Calculated properties

Crystal & Symmetry & System & Functional & Remark & Average volume per atom [A^3/atom] & measured \\
\hline
Au$_2$ScGaO$_4$ & P-3m1 & - & r2SCAN+D3(BJ) & - & 13 & - \\
Cu$_4$ClI$_3$ & Cm & at a pressure of 2 GPa & PET-OMat-S+D3(BJ) (machine-learned potential) & - & 24 & - \\
W2CoPtP2 & Pmn21 & - & DFT-PBE & - & 14 & - \\
TlBiTe$_2$ (thallium bismuth telluride) & R-3m & - & PET-OMat-S (machine-learned potential) & - & 37 & - \\
In$_2$V$_2$O$_3$S$_3$ & C2 & +1.6% (001) biaxial strain & CHGNet 0.3.0 (machine-learned potential) & - & 18 & - \\
L12 Pt3In & Pm-3m & - & AM05 & - & 16 & volume = 15.86 Å³/atom (diffraction) \\
Ag (silver) & R-3m & - & optB88-vdW & - & 18 & Ag (Fm-3m): volume = 16.87 Å³/atom (diffraction) \\
AgLiO & P4/mmm & at a pressure of 2.5 GPa & DFT-PBEsol & - & 11 & - \\
Al$_2$PAs & R3m & at a pressure of 1.5 GPa & DFT-r2SCAN & - & 21 & - \\
ScAlO$_3$ (scandium aluminate) & R3c & - & rigid-ion Morse (force field) & - & 10 & ScAlO3 (Pnma): volume = 9.30 Å³/atom (283 K, diffraction) \\
PbMgSSe & Pmm2 & - & DFT-r2SCAN & - & 30 & - \\
L10 NiZn & P4/mmm & +1% uniaxial strain along [110] & DFT-PBE & - & 12 & unstrained NiZn (P4/mmm): volume = 12.19 Å³/atom (diffraction) \\
BaZrFe$_4$P$_4$ & C2/m & +0.8% (100) biaxial strain & DFT-PBE & - & 15 & - \\
TaCu & R-3m & - & ADP (force field) & doubtful: it relaxed to a cell whose proportions differ from the given one's by over 8% & 16 & - \\
MgCd$_2$CoO$_4$ & Cm & - & MACE-MPA-0 (machine-learned potential) & - & 15 & - \\
ZrCoBi & F-43m & -1% uniaxial strain along [001] & DFT-r2SCAN & - & 20 & - \\
SnGe$_2$Si$_5$ & P3m1 & - & DFT (LDA) & - & 22 & - \\
RuSe$_2$ (ruthenium diselenide) & P6$_3$/mmc & - & PBE+D3(BJ) & - & 20 & RuSe2 (Pa-3): volume = 17.41 Å³/atom (diffraction) \\
Ir$_3$O$_4$ & Fd-3m & - & PET-OMat-S (machine-learned potential) & - & 12 & - \\
Mo3ReS8 & Pmm2 & -1.5% uniaxial strain along [100] & GFN1-xTB (tight binding) & doubtful: it relaxed to a cell whose proportions differ from the given one's by over 8% & 18 & - \\
IrMn & C2/m & +1.5% (001) biaxial strain & PET-OMat-S (machine-learned potential) & - & 14 & unstrained IrMn (P4/mmm): volume = 13.53 Å³/atom (diffraction) \\
CuAuAg6In4 & Cm & - & DFT (LDA) & - & 17 & - \\
wurtzite cadmium selenide & P6$_3$mc & +1.5% strain applied along the [0001] axis & LAK & - & 31 & unstrained CdSe (P63mc): volume = 28.05 Å³/atom (diffraction) \\
rhombohedral Cr2AlNbSe6 & No. 146 & - & DFT-PBEsol & - & 20 & - \\